DFT results

We ran DFT-r2SCAN on rhombohedral IrLu6O12 in R-3 and found that its mean linear thermal expansion (1000 K) is 9.3 ppm/K and its mean linear thermal expansion (1300 K) is 9.4 ppm/K.

When cubic BaSnO3 in Pm-3m is calculated with DFT-r2SCAN, the mean linear thermal expansion (1000 K) is 10.7 ppm/K and the mean linear thermal expansion (1300 K) is 10.8 ppm/K.

We ran DFT-r2SCAN on cubic NbTi3N4 in Pm-3m and found that its mean linear thermal expansion (1000 K) is 9.8 ppm/K and its mean linear thermal expansion (1300 K) is 10.0 ppm/K.

We ran DFT-r2SCAN on cubic GaFeCo2 in Fm-3m and found that its mean linear thermal expansion (100 K) is 5.5 ppm/K, its mean linear thermal expansion (200 K) is 9.3 ppm/K, its mean linear thermal expansion (300 K) is 10.6 ppm/K, its mean linear thermal expansion (400 K) is 11.1 ppm/K, its mean linear thermal expansion (500 K) is 11.4 ppm/K and its mean linear thermal expansion (700 K) is 11.9 ppm/K.

We ran DFT-r2SCAN on ilmenite-type ZnGeO3 in R-3 and found that its mean linear thermal expansion (1000 K) is 10.5 ppm/K and its mean linear thermal expansion (1300 K) is 10.6 ppm/K.

When Zn2TiO4 in P4322 is calculated with DFT-r2SCAN, the mean linear thermal expansion (100 K) is 3.5 ppm/K, the mean linear thermal expansion (200 K) is 6.9 ppm/K, the mean linear thermal expansion (300 K) is 8.6 ppm/K, the mean linear thermal expansion (400 K) is 9.4 ppm/K, the mean linear thermal expansion (500 K) is 9.9 ppm/K and the mean linear thermal expansion (700 K) is 10.3 ppm/K. Experimentally, Zn2TiO4 (alloy, Fd-3m) has a linear thermal expansion coefficient of 11.7 10⁻⁶/K (293 to 1298 K, high-temperature powder XRD).

When α-rhombohedral B is calculated with DFT-r2SCAN, the mean linear thermal expansion (1000 K) is 7.6 ppm/K and the mean linear thermal expansion (1300 K) is 7.9 ppm/K.

When triclinic ordered In0.5Ga1.5O3 in P-1 is calculated with DFT-r2SCAN, the mean linear thermal expansion (1000 K) is 7.0 ppm/K and the mean linear thermal expansion (1300 K) is 7.1 ppm/K.

When fcc Ca is calculated with DFT-r2SCAN, the mean linear thermal expansion (100 K) is 14.9 ppm/K, the mean linear thermal expansion (200 K) is 18.0 ppm/K, the mean linear thermal expansion (300 K) is 18.8 ppm/K, the mean linear thermal expansion (400 K) is 19.1 ppm/K, the mean linear thermal expansion (500 K) is 19.2 ppm/K and the mean linear thermal expansion (700 K) is 19.4 ppm/K. When it is measured, the linear thermal expansion coefficient is 22 10⁻⁶/K (α (A1), 273 to 373 K).

We ran DFT-r2SCAN on Nb5Si3 in I4/mcm and found that its mean linear thermal expansion (100 K) is 2.9 ppm/K, its mean linear thermal expansion (200 K) is 5.1 ppm/K, its mean linear thermal expansion (300 K) is 5.9 ppm/K, its mean linear thermal expansion (400 K) is 6.3 ppm/K, its mean linear thermal expansion (500 K) is 6.5 ppm/K and its mean linear thermal expansion (700 K) is 6.6 ppm/K. Measurements on it find a linear thermal expansion coefficient of 8.82 10⁻⁶/K.

We ran DFT-r2SCAN on MgAl2O4 spinel in Fd-3m and found that its mean linear thermal expansion (100 K) is 0.7 ppm/K, its mean linear thermal expansion (200 K) is 3.6 ppm/K, its mean linear thermal expansion (300 K) is 5.7 ppm/K, its mean linear thermal expansion (400 K) is 6.9 ppm/K, its mean linear thermal expansion (500 K) is 7.5 ppm/K and its mean linear thermal expansion (700 K) is 8.2 ppm/K. Measurements on it find a linear thermal expansion coefficient of 8.1 10⁻⁶/K (293 to 793 K, X-ray powder diffraction).

We ran r2SCAN+rVV10 on chalcopyrite CdSnAs2 in I-42d and found that its mean linear thermal expansion (1000 K) is 5.7 ppm/K and its mean linear thermal expansion (1300 K) is 5.8 ppm/K.

When Ba2CuF6 in Cmce is calculated with DFT-r2SCAN, the mean linear thermal expansion (100 K) is 19.2 ppm/K, the mean linear thermal expansion (200 K) is 24.0 ppm/K, the mean linear thermal expansion (300 K) is 26.0 ppm/K and the mean linear thermal expansion (400 K) is 26.0 ppm/K.

When Ta6Zn7 in R-3m is calculated with DFT-r2SCAN, the mean linear thermal expansion (1000 K) is 9.3 ppm/K and the mean linear thermal expansion (1300 K) is 9.4 ppm/K.

When Ca2Ru2O7 in Fd-3m is calculated with DFT-r2SCAN, the mean linear thermal expansion (100 K) is 3.0 ppm/K, the mean linear thermal expansion (200 K) is 5.7 ppm/K, the mean linear thermal expansion (300 K) is 7.2 ppm/K, the mean linear thermal expansion (400 K) is 8.0 ppm/K, the mean linear thermal expansion (500 K) is 8.5 ppm/K and the mean linear thermal expansion (700 K) is 8.9 ppm/K.

When ZrAl8C7 in R-3m is calculated with DFT-r2SCAN, the mean linear thermal expansion (1000 K) is 8.3 ppm/K and the mean linear thermal expansion (1300 K) is 8.4 ppm/K.

We ran DFT-r2SCAN on HfGe2 in Cmcm and found that its mean linear thermal expansion (100 K) is 7.2 ppm/K, its mean linear thermal expansion (200 K) is 9.7 ppm/K, its mean linear thermal expansion (300 K) is 10.3 ppm/K, its mean linear thermal expansion (400 K) is 10.6 ppm/K, its mean linear thermal expansion (500 K) is 10.7 ppm/K and its mean linear thermal expansion (700 K) is 10.8 ppm/K.

When Ti2ZnN in P63/mmc is calculated with DFT-r2SCAN, the mean linear thermal expansion (100 K) is 4.2 ppm/K, the mean linear thermal expansion (200 K) is 7.0 ppm/K, the mean linear thermal expansion (300 K) is 8.2 ppm/K, the mean linear thermal expansion (400 K) is 8.8 ppm/K, the mean linear thermal expansion (500 K) is 9.1 ppm/K and the mean linear thermal expansion (700 K) is 9.4 ppm/K.

When chalcopyrite SnBeP2 is calculated with DFT-r2SCAN, the mean linear thermal expansion (100 K) is 1.1 ppm/K, the mean linear thermal expansion (200 K) is 3.9 ppm/K, the mean linear thermal expansion (300 K) is 5.5 ppm/K, the mean linear thermal expansion (400 K) is 6.3 ppm/K, the mean linear thermal expansion (500 K) is 6.7 ppm/K and the mean linear thermal expansion (700 K) is 7.2 ppm/K.

We ran r2SCAN+U on monoclinic MoCaO3 in P21/c and found that its mean linear thermal expansion (100 K) is 3.1 ppm/K, its mean linear thermal expansion (200 K) is 6.2 ppm/K, its mean linear thermal expansion (300 K) is 7.6 ppm/K, its mean linear thermal expansion (400 K) is 8.4 ppm/K, its mean linear thermal expansion (500 K) is 8.8 ppm/K and its mean linear thermal expansion (700 K) is 9.2 ppm/K. In the lab, MoCaO3 (perovskite, Pnma) shows a linear thermal expansion coefficient of 11 10⁻⁶/K (300 to 1273 K, oxygen-deficient, in air, N2 or H2).

When CrB-type CaSi is calculated with DFT-r2SCAN, the mean linear thermal expansion (1000 K) is 14.1 ppm/K.

We ran DFT-r2SCAN on Gd2MoO6 in C2/c and found that its mean linear thermal expansion (1000 K) is 11.3 ppm/K and its mean linear thermal expansion (1300 K) is 11.3 ppm/K.

We ran DFT-r2SCAN on rhombohedral IrIn6O12 in R-3 and found that its mean linear thermal expansion (100 K) is 2.5 ppm/K, its mean linear thermal expansion (200 K) is 5.0 ppm/K, its mean linear thermal expansion (300 K) is 6.4 ppm/K, its mean linear thermal expansion (400 K) is 7.1 ppm/K, its mean linear thermal expansion (500 K) is 7.5 ppm/K and its mean linear thermal expansion (700 K) is 7.8 ppm/K.

When M'-YTaO4 in P2/c is calculated with DFT-r2SCAN, the mean linear thermal expansion (100 K) is 4.0 ppm/K, the mean linear thermal expansion (200 K) is 6.9 ppm/K, the mean linear thermal expansion (300 K) is 8.3 ppm/K, the mean linear thermal expansion (400 K) is 9.0 ppm/K, the mean linear thermal expansion (500 K) is 9.3 ppm/K and the mean linear thermal expansion (700 K) is 9.7 ppm/K. In experiments on YTaO4 (C2/c), the linear thermal expansion coefficient is 10 10⁻⁶/K (polycrystal, 298 to 1673 K, push-rod dilatometry).